{"formula": "ZrMoN", "sg": "P4/nmm, tetragonal", "case": "12 GPa", "xc": "HSE06 hybrid DFT", "calculated energy gap [eV]": 0.00}
{"formula": "TlBr2I", "sg": "C2/m, monoclinic", "xc": "HISS", "calculated energy gap [eV]": 2.89}
{"formula": "In3AlP4", "sg": "I-42m, tetragonal", "case": "same cell size and shape as In3AlAs4", "xc": "r²SCAN+rVV10", "calculated energy gap [eV]": 1.02, "lab value": "In3AlP4 (alloy, P63mc): band gap = 2.05 eV (nanostructure, 300 K, cathodoluminescence)"}
{"formula": "TaTi3Au2", "sg": "Amm2, orthorhombic", "xc": "vdW-DF-cx", "calculated energy gap [eV]": 0.00}
{"formula": "SnS2", "sg": "Pnnm", "xc": "r2SCAN meta-GGA", "remark": "doubtful: the gap is so narrow that the bands may be crossed or inverted", "calculated energy gap [eV]": 0.07, "lab value": "SnS2 (2H): band gap = 2.18 eV"}
{"formula": "La2Ni4AsPN2", "sg": "Amm2", "xc": "PBEsol+DMFT", "calculated energy gap [eV]": 0.00}
{"formula": "YIrInGa4", "sg": "P4/mmm, tetragonal", "xc": "HSE06 hybrid DFT", "calculated energy gap [eV]": 0.00}
{"formula": "AgIn3P2Se2", "sg": "P-4m2, tetragonal", "xc": "HSE06 hybrid DFT", "calculated energy gap [eV]": 0.98}